According to PET-OMAD-S (machine-learned potential), thortveitite-type Ge$_2$In$_2$O$_7$ has a volume of 13.0 Å³/atom. Measurements on it find a volume of 12.54 Å³/atom (diffraction).

At the r2SCAN level, BaMg$_2$Zn$_2$ in #139 shows a density of 4.036 g/cm³, a mean distance to the nearest neighbour of 2.935 Å, a lattice constant a of 4.598 Å, a lattice constant c of 12.32 Å and a mean distance from the Ba site to its 16 nearest neighbours of 3.682 Å.

According to MACE-MPA-0 (machine-learned potential), Ge$_3$La$_2$Rh$_4$Zn in #115 has an elastic constant C44 of 36.24 GPa, a Poisson's ratio (Hill average) of 0.370, a longitudinal speed of sound in a polycrystal of 4.193 km/s, a transverse speed of sound in a polycrystal of 1.905 km/s and an elastic Debye temperature of 239.9 K.

At the MACE-MPA-0 (machine-learned potential) level, AlIrMnTa in #216 (+0.75% uniaxial strain along [111]) shows an energy relative to the unstrained cell of 0.770 meV/atom and a uniaxial stress, positive in tension of 2.292 GPa.

According to PBEsol+D3(BJ), Sr2AlGa3S4Se4 in Pm has a hole mass (harmonic mean over directions) of 0.740 m_e.

According to N12-SX, Cl$_6$CsNa$_2$Rh in #148 (at 6 GPa) has a theoretical smallest direct gap of 3.933 eV.

According to MACE-MPA-0 (machine-learned potential), Sc3Pt2In in P4/mmm has a lowest optical phonon at the zone centre (negative if imaginary) of 56.92 cm⁻¹.

At the r2SCAN level, GaPbIO6 in P312 (+1% biaxial strain in the (0001) plane) shows a lattice constant a of 5.205 Å, a lattice constant c of 5.381 Å, a density of 6.573 g/cm³, a mean distance to the nearest neighbour of 1.981 Å, a shortest distance from Ga to its first shell of neighbours of 1.997 Å and a longest distance from Ga to its first shell of neighbours of 1.997 Å.

According to GFN1-xTB (tight binding), B$_4$P$_3$Sb in #156 (-0.5% uniaxial strain along [1-100]) has an energy relative to the unstrained cell of 0.316 meV/atom and a uniaxial stress, positive in tension of -1.559 GPa.

At the LDA level, AlPSSi in #156 shows a bulk modulus of 35 GPa.

According to HISS+SOC, cubic BaZrO3 in Pm-3m (+3% shear strain between [110] and [001]) has a theoretical smallest direct gap of 5.583 eV. As measured, unstrained BaZrO3 (cubic perovskite, Pm-3m) has a smallest direct gap of 4.89 eV (UV-visible transmittance).

According to rVV10, Hg$_2$SSe$_3$Te$_2$ in #8 has a lowest optical phonon at the zone centre (negative if imaginary) of -33.50 cm⁻¹.

At the SCAN level, FeRhSi$_2$ in #123 shows a net magnetic moment of 0.29 μB/atom.

According to PBEsol, AlBaPdZn in #160 has a theoretical band gap of 0.00 eV.

According to LDA, CuAlSnTe4 in I-4 has a formation energy of -0.23 eV/atom.

According to LDA, AgGe$_2$LaMg in #22 has a volume of 20.3 Å³/atom.

At the HSE06 level, PbSe$_6$Sn$_5$ in #12 (+3.6% shear strain between [001] and [010]) shows an energy relative to the unstrained cell of 3.710 meV/atom and a shear stress of 1.203 GPa.

According to PBEsol, In$_2$Sb$_2$Yb in #164 (on the lattice of YbCd2Sb2) (remark: without LO-TO splitting) has a highest zone-center phonon frequency of 143 cm-1.

At the DSH level, K2CsSbO4 in I-4 shows a theoretical smallest direct gap of 6.930 eV.

At the PBEsol level, Ni$_2$PtTi in #63 shows a volume of 12.5 Å³/atom.

At the PBEsol level, MoTe$_4$V in #187 shows a largest spin moment on one atom of 1.271 μB.

At the r2SCAN+D3(BJ)-ATM+SOC level, Ge$_4$S$_5$Se$_3$ in #6 shows a theoretical smallest direct gap of 0.395 eV.

At the optPBE-vdW level, AsIn$_5$Sb$_4$ in #82 shows a lowest optical phonon at the zone centre (negative if imaginary) of 43.69 cm⁻¹.

At the LDA level, MgSe$_2$Sn in #186 (remark: doubtful: the differences between the cells may be largely numerical noise or rounding) shows a lowest optical phonon at the zone centre (negative if imaginary) of 16.78 cm⁻¹.